AgIn3Ni8 in No. 160, (10-10) in-plane biaxial strain of +0.5% by PBEsol → density of states within about 0.4 eV of the Fermi level 1.095 states/eV per atom, energy relative to the unstrained cell 0.376 meV/atom, mean in-plane stress, positive in tension 0.974 GPa
C22H12N2O2S in No. 2, P = 1 GPa by rVV10 (remark: without LO-TO splitting) → highest zone-center phonon 3187 cm⁻¹
C20H14N2 in No. 2, P = 2 GPa by r²SCAN+D3(BJ)-ATM → electron effective mass 2.38 electron masses
Hf2S5SeZr in No. 156 by r²SCAN+rVV10 → formation energy -1.82 eV per atom
Ge2O6TiZr in No. 6 by MS1 → electron effective mass 1.45 electron masses
Pd3IrGe4 in C2/m by r²SCAN → formation energy -0.28 eV per atom
Co3Pd in No. 59 by r²SCAN → magnetic moment 1.47 μB per atom
potassium hypochromate in No. 121 by r²SCAN → volume 18.3 Å³ per atom
IrSnZr in No. 189 by PBEsol → volume 18.9 Å³ per atom; vs observed: volume = 18.88 Å³/atom (diffraction)
SeTe2Zn3 in No. 21, (001) in-plane biaxial strain of -0.75% by HSE06 → electron effective mass 0.10 electron masses
GaGeMn6 in No. 123 by HSE06 → magnetic moment 1.01 μB per atom
Co2Ti5 in No. 15, P = 15 GPa by r²SCAN → lattice constant a 13.09 Å, lattice constant b 5.512 Å, lattice constant c 5.359 Å, density 6.144 g/cm³, mean distance to the nearest neighbour 2.270 Å, shortest distance from Ti to its first shell of neighbours 2.208 Å
Al4As3Ga4Sb5 in No. 156, (11-20) in-plane biaxial strain of -1.5% by r²SCAN → strain normal to the (11-20) plane 0.976 %
LaGaO3 in Pm-3m by HLE17 → reflectance at 589 nm 21.35 %, refractive index at 589 nm 2.717, extinction coefficient at 589 nm 0.031, refractive index at 193 nm 2.512, extinction coefficient at 193 nm 0.475
Li2Na2O4Ta in No. 12 by PBEsol → density of states within about 0.2 eV of the Fermi level 0.223 states/eV per atom
PuF3 in P63/mmc by PBEsol → lattice constant a 4.070 Å, lattice constant c 7.110 Å, density 9.800 g/cm³, mean distance to the nearest neighbour 2.342 Å, shortest distance from F to its first shell of neighbours 2.340 Å, longest distance from F to its first shell of neighbours 2.646 Å; vs observed: a = 4.095, c = 7.255 Å, density = 9.488 g/cm³
Fe2SnTi in No. 123 by BEEF-vdW → calculated band gap 0.00 eV
SSeW3 in No. 63, at the lattice parameters of Nb3SeS by r²SCAN+D3(BJ) (remark: doubtful) → density of states within about 0.2 eV of the Fermi level 0.899 states/eV per atom
Ag2MgSeSiTe3 in No. 8 by r²SCAN (remark: doubtful) → hole mass (harmonic mean over directions) 0.322 m_e
AlAs5Y4 in No. 87 by PET-OMAD-S (machine-learned potential) → bulk modulus 77 GPa
carbon dioxide-III in No. 64 by HISS → calculated band gap 9.33 eV
Ba2CoNPt in No. 123 by HSEsol (remark: not the ground state; doubtful) → lowest optical phonon at the zone centre (negative if imaginary) 48.55 cm⁻¹
Na3SbTe4 in No. 217 by HSE06 → calculated band gap 0.20 eV
Hf3O2Te2Zr in No. 156, at the lattice parameters of Hf3ZrC2Te2 by rSCAN → density of states within about 0.2 eV of the Fermi level 0.542 states/eV per atom
B2FeIrLu in No. 119 by HSE06 (remark: without LO-TO splitting) → highest zone-center phonon 713 cm⁻¹
C2Cl4N3P in No. 63, P = 1.5 GPa by LDA → hole mass (harmonic mean over directions) 1.196 m_e
Al5As4Bi2In in No. 156 by SOGGA → bulk modulus 57 GPa
Al2Au3GaZn3Zr3 in No. 2 by HSE06 → calculated band gap 0.00 eV
Co8NbTaW2 in No. 156 by PBEsol → density of states within about 0.4 eV of the Fermi level 1.474 states/eV per atom, shear modulus (Hill average) 131.6 GPa, Young's modulus (Hill average) 343.5 GPa, elastic constant C11 507.6 GPa, elastic constant C12 197.0 GPa, elastic constant C13 180.2 GPa
MnNi5Cu6 in Immm by r²SCAN → magnetic moment 0.50 μB per atom
Cu4InMn in No. 216, up-up-down-down antiferromagnetic order by PBEsol → mean distance to the nearest neighbour 2.559 Å
KCrS2O8 in P-3 by r²SCAN → volume 13.1 Å³ per atom